Calculated properties

Task: estimate the HSE12s result for HfZrCSi in Pmn2₁.
Answer: calculated band-gap energy 0.00 eV

Q: What does MACE-MPA-0 (machine-learned potential) give for Au₂HgSnTe₄ in I-42m?
A: The softest optical mode frequency at q = 0 (negative if unstable) is 18.53 1/cm.

Q: What does r2SCAN+D3(BJ) give for strontium zinc oxide in Pnma?
A: The average volume per atom is 13.6 Å3/atom.
Experimentally, it has a volume of 13.90 Å³/atom (diffraction).

Q: What does HSE06 give for AgSbSn2 in P4/mmm?
A: The average volume per atom is 24.7 Å3/atom.